DFT results

compound	space group	lab value	functional	result
Sc₅Co₂In₂Ga	P4/mbm, no. 127	-	r2SCAN	resistivity times mean free path along worst axis 28.5 ×10⁻¹⁶ Ω m²
MgIn₂S₄ (magnesium indium sulfide)	P4₁22, no. 91	-	r2SCAN	formation energy -1.0 eV/atom
Hf₅Fe₄Ag	P4/mmm, no. 123	-	r2SCAN	plasma frequency 3.42 eV; rms Fermi velocity 4.04 ×10⁵ m/s; resistivity times mean free path 18.0 ×10⁻¹⁶ Ω m²; lowest plasma frequency 1.90 eV; highest plasma frequency 3.97 eV; resistivity times mean free path along best axis 13.7 ×10⁻¹⁶ Ω m²
YAu₄Zn₃	R3̄m, no. 166	-	r2SCAN	permittivity at 633 nm (ε1) -17; permittivity at 633 nm (ε2) 14
Fe₃Cr₂Si₃O₁₂	Cc, no. 9	-	r²SCAN+U	formation energy -2.4 eV/atom
LaYS₃ (lanthanum yttrium sulfide)	Pnma, no. 62	LaYS3 (P21/m): band gap = 2.0 eV (at an unstated temperature)	HSE06	computed least direct gap 3.40 eV; computed band gap with spin-orbit coupling 3.26 eV
PuOs4P12	Im-3	-	r2SCAN	sizes of spin moments (with spin-orbit coupling, Pu) 4.52 μB; net spin moment (with spin-orbit coupling) 4.16 μB per formula unit
Zr₄Ga₂CN	P3̄m1, no. 164	-	r2SCAN	formation energy -1.1 eV/atom
AlNbO₄ (aluminium niobate)	P2/c, no. 13	-	HSE06	computed least direct gap 4.90 eV; computed band gap with spin-orbit coupling 4.75 eV
TaRuOsAl	F4̄3m, no. 216	-	r2SCAN	states at Fermi level with spin-orbit coupling 0.019 per eV per atom; cohesive energy with spin-orbit coupling 7.00 eV/atom
Cs₃MoF₇	P4/mbm, no. 127	-	r²SCAN+U shifted to the HSE06 gap	refractive index at 589 nm (across c) 1.58; refractive index at 589 nm (along c) 1.59
Y₂Al₃Ge₂	C2/m, no. 12	-	r2SCAN	resistivity times mean free path along worst axis 23.5 ×10⁻¹⁶ Ω m²